Computed values

1. LuBaP2O8 [P-3m1], at 8 gigapascals: PET-OMat-S (machine-learned potential) volume 14.6 Å³ per atom
2. NiCu4Ag2In2 [C2/m]: SOGGA density of states within about 0.2 eV of the Fermi level 0.362 states/eV per atom
3. rock-salt yttrium monoselenide: r2SCAN (remark: without LO-TO splitting) highest zone-center phonon frequency 206 cm⁻¹
4. Ir7Pd2 [P-31m]: PBEsol lowest optical phonon at the zone centre (negative if imaginary) 84.58 cm⁻¹
5. Pt2Co2Ir [P4/n]: MACE-MPA-0 (machine-learned potential) (remark: without LO-TO splitting) highest zone-center phonon frequency 214 cm⁻¹
6. ordered Mg0.2Cd0.8S0.2Se0.8 [R3m]: HSE06 calculated band gap 1.80 eV
7. Cu2IrNi4 [C2/m]: PET-OMat-S (machine-learned potential) lowest optical phonon at the zone centre (negative if imaginary) 105.3 cm⁻¹
8. GaCoY3S7 [P63], ferromagnetically ordered: HSE06 largest spin moment on one atom 2.537 μB
9. VBr3 [C2/m], spins ferromagnetic: rVV10 net magnetic moment 0.50 μB per atom
10. ordered Mg0.5Cd0.5Cl [P63/mmc]: HISS (remark: doubtful: the gap is so narrow that the bands may be crossed or inverted) calculated smallest direct gap 0.952 eV
11. antimony arsenide [Pmma], Pmma-type order, 33% pairs of dissimilar atoms: HSE12s calculated band gap 0.00 eV [measured: SbAs (R3m): band gap = 0 eV (metallic, no gap)]
12. In3ScSr2O8 [R-3m], in the unit cell of Sr2In3GaO8: r²SCAN+rVV10 calculated smallest direct gap 2.765 eV
13. Cu2CeAg [P63/mmc], in the unit cell of MgCeCu2: r2SCAN (remark: doubtful: the average over energy may be far from the value at the Fermi level itself, and can even change the other way) density of states within about 0.2 eV of the Fermi level 1.752 states/eV per atom
14. ordered Pb2CdTe0.5S0.5Se2 [C2], biaxial ε∥ = +0.8%, (100) plane: M06-SX calculated smallest direct gap 1.353 eV
15. BaMgCu2P2 [P-3m1], +3% biaxial strain in the (10-10) plane: LDA density of states within about 0.2 eV of the Fermi level 0.137 states/eV per atom
16. Nb3MoN4 [P-6m2]: r2SCAN density of states within about 0.2 eV of the Fermi level 0.267 states/eV per atom